| Crystal | Symmetry | System | Functional | Remark | Valence band maximum below the vacuum level [eV] | experiment |
|---|---|---|---|---|---|---|
| ordered In0.25Ga0.75P(0 1 0) surface | Cm, No. 8 | 9.8 Å thick film | PBE+D3(BJ) | - | 5.26 | - |
| ZnSiN2 | P3m1 | (11-20) surface, 4.6 Å film | PBE | - | 5.57 | - |
| AgP2VSe6 | C2 | sheet, 2 layers | PBE+D3(BJ) | - | 5.05 | - |
| Ca2SrPBi(1 1 0) surface | P4/mmm, No. 123 | 9.2 Å thick film | PBE | - | 3.57 | - |
| ordered In0.5Ga0.5Se | P-3m1, No. 164 | two-dimensional crystal, 4 ML | PBEsol+D3(BJ) | - | 5.14 | - |
| beta-ZrNCl | - | two-dimensional crystal, 2 ML | r2SCAN+rVV10 | - | 6.86 | - |
| orthorhombic MgSiN2(1 0 0) surface | Pna21, No. 33 | 13.3 Å thick film | PBE0@PBE | - | 6.11 | - |
| InP(1 1 0) surface | - | 16.6 Å thick film | PBEsol | - | 5.18 | ionisation energy = 5.69 eV ((110) face, photoelectric threshold) |
| AlGaNAs(11-20) surface | P3m1, No. 156 | 3.6 Å thick film | PW91 | - | 5.38 | - |
| ZnO(10-10) surface | - | 5.6 Å thick film | LDA | - | 6.27 | ionisation energy = 7.82 eV ((10-10) face) |
| cubic Na3SbS4(0 0 1) surface | - | 14.2 Å thick film | HSE06@PBE | - | 6.93 | - |
| As2Se3 | - | two-dimensional crystal | PBE | - | 5.16 | - |
| ordered Sb2S0.5Se2.5 | - | neutral Se vacancy defect (site 2 of 3) in a sheet, 20-atom supercell | TPSS | - | 4.85 | - |
| zinc-blende Si0.5Ge0.5(1 1 0) surface | F-43m, No. 216 | 9.8 Å thick hydrogen-passivated film | LDA | - | 4.61 | - |
| SnBaO2(0 1 0) surface | P21/c, No. 14 | 10.9 Å thick film | PBEsol | - | 3.46 | - |
| MoSSe | Cm | sheet, 2 layers | rSCAN | doubtful | 5.15 | - |
| Zn5MgO6(1 0 0) surface | C2, No. 5 | 9.7 Å thick film | PBE+D3(BJ) | - | 6.13 | - |
| ordered Sn0.25Si0.75(11-20) surface | P3m1, No. 156 | 8.0 Å thick hydrogen-passivated film | HSEsol | - | 5.10 | - |
| GaAl2In3Se6 | - | two-dimensional crystal | PBE | doubtful | 6.16 | - |
| ilmenite-type MgGeO3 | R-3 | (0001) surface, 9.2 Å film | r2SCAN | - | 6.15 | - |
| tetragonal ZrO2(1 0 0) surface | - | 3.6 Å thick film | PBE | - | 6.23 | - |
| PbFCl-type BaFCl(1 0 0) surface | - | 6.6 Å thick film | LDA | - | 6.22 | - |
| AlGaO3(11-20) surface | R3c, No. 161 | 9.9 Å thick film | HSE06@PBE | - | 8.41 | - |
| akimotoite (MgSiO3) | R-3 | (0001) surface, 9.1 Å film | PBE0@PBE | - | 6.91 | - |